formula, symmetry, case, observed, functional, result
Bi2O2Se, I4/mmm, +0.5% axial strain in the [100] direction, unstrained Bi2O2Se (I4/mmm): volume 18.49 Å³/atom (diffraction), r²SCAN+D3(BJ), volume per atom 18.3 Å^3/atom
AgNa2P, Cmcm, -, -, PBEsol, incompressibility 34 GPa
CdZn3O2S2, C2, (001) in-plane biaxial strain of +3%, -, PBEsol, volume per atom 16.5 Å^3/atom
Ag2CuAsS4, I-4, -, -, r2SCAN, min. optical phonon freq. at Γ (imag. as negative) 19.80 cm⁻¹
w-BN, P6_3mc, sheared by +2.25% between the [11-20] and [1-100] axes, -, non-SCC DFTB (tight binding), elastic strain energy 3.117 meV per atom; τ 6.964 GPa
AgAuSn, I4mm, -, -, LDA, average DOS within approximately ±0.2 eV of the Fermi level 0.282 states/eV per atom; ⟨vF⟩ 10.48 10⁵ m/s
CdHg4S4Se, R3m, -, -, B3PW91, calculated band gap 0.72 eV
Ti3CN2, P-3m1, -, -, PET-OMAD-S (machine-learned potential), isotropic shear modulus μ (Hill approximation) 175.6 GPa; VRH Young's modulus 431.1 GPa; C11 489.7 GPa; C12 140.3 GPa; C13 164.6 GPa; C33 457.2 GPa